Calculated properties

According to MACE-MPA-0 (machine-learned potential), ThSnSe$_{3}$ (space group P2$_{1}$/m) has a lowest Γ-point phonon frequency excluding acoustic modes (imaginary reported as negative) of 37.57 cm^-1.
At the PET-MAD-S 1.6 (machine-learned potential) level, Zr$_{2}$Au$_{4}$Ag$_{3}$ (space group C2/m) shows a lowest Γ-point phonon frequency excluding acoustic modes (imaginary reported as negative) of 48.66 cm^-1.
At the HSE level, Ta$_{2}$W$_{2}$Ru (space group I4/mmm) shows a lowest Γ-point phonon frequency excluding acoustic modes (imaginary reported as negative) of 107.4 cm^-1.
At the PET-OMat-S (machine-learned potential) level, Ni$_{3}$Ir$_{2}$PtCu$_{9}$ (space group Cm) shows a lowest Γ-point phonon frequency excluding acoustic modes (imaginary reported as negative) of 62.01 cm^-1.
According to SevenNet-l3i5 (machine-learned potential), LiAg6Al (space group P4/mmm) has a lowest Γ-point phonon frequency excluding acoustic modes (imaginary reported as negative) of 25.82 cm^-1.
At the rVV10 level, HfTaNb$_{2}$S$_{8}$ (space group C2/m) shows a lowest Γ-point phonon frequency excluding acoustic modes (imaginary reported as negative) of 47.17 cm^-1.
At the PET-OMat-S (machine-learned potential) level, Cu$_{5}$NiSn$_{2}$ (space group R3m) shows a lowest Γ-point phonon frequency excluding acoustic modes (imaginary reported as negative) of 40.92 cm^-1.
According to GGA-PBEsol, CuTi$_{4}$Al$_{5}$ (space group P4/mmm) has a lowest Γ-point phonon frequency excluding acoustic modes (imaginary reported as negative) of 85.49 cm^-1.
At the SevenNet-l3i5 (machine-learned potential) level, Y$_{2}$Ni$_{5}$Si$_{2}$ (space group P4/mmm) shows a lowest Γ-point phonon frequency excluding acoustic modes (imaginary reported as negative) of 71.36 cm^-1.
At the GGA-PBEsol level, ordered In$_{0.5}$Sc$_{0.5}$N (space group Pmc2$_{1}$) shows a lowest Γ-point phonon frequency excluding acoustic modes (imaginary reported as negative) of 82.29 cm^-1, a mean electronic dielectric constant ε$_{∞}$ of 6.687 and a zero-frequency electronic refractive index (directional average) of 2.586.
According to SevenNet-l3i5 (machine-learned potential), Al2B4SbAs5 (space group Cm) has a lowest Γ-point phonon frequency excluding acoustic modes (imaginary reported as negative) of 61.89 cm^-1.
At the PET-MAD-S 1.6 (machine-learned potential) level, TaZr$_{2}$SiGe (space group Pmc2$_{1}$) shows a lowest Γ-point phonon frequency excluding acoustic modes (imaginary reported as negative) of 74.81 cm^-1.
According to GGA-PBEsol, BaTa2As2O11 (space group R-3m) has a lowest Γ-point phonon frequency excluding acoustic modes (imaginary reported as negative) of -72.82 cm^-1, a mean electronic dielectric constant ε$_{∞}$ of 4.005, a zero-frequency electronic refractive index (directional average) of 2.001 and a Δn (n$_{e}$ − n$_{o}$) of -0.109.
According to SevenNet-0 (machine-learned potential), La$_{2}$AgP$_{2}$O (space group C2/m) has a lowest Γ-point phonon frequency excluding acoustic modes (imaginary reported as negative) of 57.04 cm^-1.
At the r²SCAN level, Fe$_{7}$Si (space group I4/mmm) (remark: doubtful) shows a lowest Γ-point phonon frequency excluding acoustic modes (imaginary reported as negative) of 170.7 cm^-1.
According to HSE, MoPtTi (space group Cmmm) has a lowest Γ-point phonon frequency excluding acoustic modes (imaginary reported as negative) of 77.39 cm^-1.
According to PET-MAD-S 1.6 (machine-learned potential), PbMg$_{7}$S$_{6}$Se$_{2}$ (space group P3m1) has a lowest Γ-point phonon frequency excluding acoustic modes (imaginary reported as negative) of -27.93 cm^-1.
According to PET-OMat-S (machine-learned potential), Pd2AuCuSn4 (space group P-3m1) has a lowest Γ-point phonon frequency excluding acoustic modes (imaginary reported as negative) of 52.24 cm^-1.
At the PET-OMat-S (machine-learned potential) level, Ru$_{6}$Cd$_{5}$P (space group Immm) shows a lowest Γ-point phonon frequency excluding acoustic modes (imaginary reported as negative) of 17.07 cm^-1.
According to rVV10, C$_{5}$H$_{5}$N$_{3}$O (space group P-1) (at 2 GPa) has a lowest Γ-point phonon frequency excluding acoustic modes (imaginary reported as negative) of 63.43 cm^-1.
At the GGA-PBEsol level, α-cristobalite SiO2 (space group P41212) shows a lowest Γ-point phonon frequency excluding acoustic modes (imaginary reported as negative) of 45.18 cm^-1, a mean electronic dielectric constant ε$_{∞}$ of 2.254, a zero-frequency electronic refractive index (directional average) of 1.501 and a Δn (n$_{e}$ − n$_{o}$) of -0.004. Measurements on it find an electronic permittivity of 2.2 (along c), a refractive index of 1.484 (low-cristobalite, at 589 nm, 298 K, synthetic, mean index, white light, immersion) and a size of the birefringence of 0.003 (β-cristobalite (low), at 589 nm).
At the PET-OMat-S (machine-learned potential) level, YMnPdGe$_{2}$ (space group I-4m2) shows a lowest Γ-point phonon frequency excluding acoustic modes (imaginary reported as negative) of 82.54 cm^-1.
According to GGA-PBEsol, Pt3Ni3Cd2 (space group Pmmm) has a lowest Γ-point phonon frequency excluding acoustic modes (imaginary reported as negative) of 67.06 cm^-1.
At the r2SCAN+D3(BJ) level, carbonyl sulphide (space group R3m) (at 1 GPa) shows a lowest Γ-point phonon frequency excluding acoustic modes (imaginary reported as negative) of 127.5 cm^-1.
According to PET-MAD-S 1.6 (machine-learned potential), CsRbMg2Bi2 (space group P4mm) has a lowest Γ-point phonon frequency excluding acoustic modes (imaginary reported as negative) of 51.59 cm^-1.
According to PET-OMat-S (machine-learned potential), NiRhF$_{6}$ (space group P312) has a lowest Γ-point phonon frequency excluding acoustic modes (imaginary reported as negative) of 141.3 cm^-1.
According to PET-MAD-S 1.6 (machine-learned potential), Sr$_{2}$CaGa$_{2}$As$_{4}$ (space group C2/m) has a lowest Γ-point phonon frequency excluding acoustic modes (imaginary reported as negative) of 72.06 cm^-1.
At the GGA-PBEsol level, Ag$_{7}$Cu (space group Fmmm) shows a lowest Γ-point phonon frequency excluding acoustic modes (imaginary reported as negative) of 66.47 cm^-1.
At the MACE-MPA-0 (machine-learned potential) level, MoMn3S4 (space group P-43m) shows a lowest Γ-point phonon frequency excluding acoustic modes (imaginary reported as negative) of 48.10 cm^-1.
At the PET-OMat-S (machine-learned potential) level, PdAg$_{3}$Au$_{3}$In$_{5}$ (space group P3m1) shows a lowest Γ-point phonon frequency excluding acoustic modes (imaginary reported as negative) of -28.11 cm^-1.
According to LDA, Sr$_{2}$SnI$_{6}$ (space group R-3m) has a lowest Γ-point phonon frequency excluding acoustic modes (imaginary reported as negative) of 17.42 cm^-1.
According to GGA-PBEsol, TaRuPt$_{4}$ (space group F-43m) has a lowest Γ-point phonon frequency excluding acoustic modes (imaginary reported as negative) of -72.70 cm^-1.